- LiHf3As4 (Pm-3m): r2SCAN meta-GGA volume per atom 19.6 A^3/atom
- Y2Mo3O12 (C2/c): r2SCAN meta-GGA volume per atom 13.4 A^3/atom; vs observed: Y2Mo3O12 (P-421m): volume 16.54 Å³/atom (293 K, diffraction)
- VTe2I2 (C2/m): r²SCAN+D4 volume per atom 33.4 A^3/atom
- Co23Rh24PtAs24 (Pm): r2SCAN meta-GGA volume per atom 13.0 A^3/atom
- K2SmF5 (Pnma): r2SCAN meta-GGA volume per atom 16.4 A^3/atom; vs observed: K2SmF5 (Pna21): volume 16.78 Å³/atom (diffraction)
- NbV3O10 (P-4m2): r²SCAN+rVV10 volume per atom 12.8 A^3/atom
- NiPdTe (P21/m): r2SCAN meta-GGA volume per atom 16.7 A^3/atom
- Na15Ba12RhAs16 (P1): r²SCAN+rVV10 volume per atom 27.2 A^3/atom
- TlBiS2 (R-3m): HSE06 hybrid DFT volume per atom 27.3 A^3/atom; vs observed: volume 26.59 Å³/atom (295 K, diffraction)
- ZnZrNb2O8 (C2/c): r2SCAN meta-GGA volume per atom 11.2 A^3/atom
- Cr4Al (I4/m): r2SCAN meta-GGA volume per atom 13.2 A^3/atom
- kesterite Cu2BeSnSe4: HSE06 hybrid DFT volume per atom 21.7 A^3/atom
- TiTcGa (P-3m1): r2SCAN meta-GGA volume per atom 14.8 A^3/atom
- CdSb2 (I4122): r²SCAN+rVV10 volume per atom 31.4 A^3/atom
- BaAg3In3 (Pmmn): r2SCAN meta-GGA volume per atom 24.7 A^3/atom
- Ca2GaGeN (P21/m): r2SCAN meta-GGA volume per atom 21.7 A^3/atom
- Sr2SnSe3F2 (Pnma): r2SCAN meta-GGA volume per atom 23.0 A^3/atom; vs observed: volume 22.67 Å³/atom (diffraction)
- Ge32Se31S (Pm-3m): r2SCAN meta-GGA volume per atom 22.1 A^3/atom
- Zr3TaO (Pm-3m): r2SCAN meta-GGA volume per atom 18.0 A^3/atom
- brookite (TiO2): HSE06 hybrid DFT volume per atom 10.6 A^3/atom; vs observed: volume 10.72 Å³/atom (diffraction)
- NdY3Mo8O30 (P1): HSE06 hybrid DFT volume per atom 16.5 A^3/atom
- TaV5C6 (C2/m): DFT (PBEsol) volume per atom 9.2 A^3/atom
- La3VO6 (Cmc21): r2SCAN meta-GGA volume per atom 16.0 A^3/atom
- Cu6ZnAl3 (P21/m): r2SCAN meta-GGA volume per atom 12.5 A^3/atom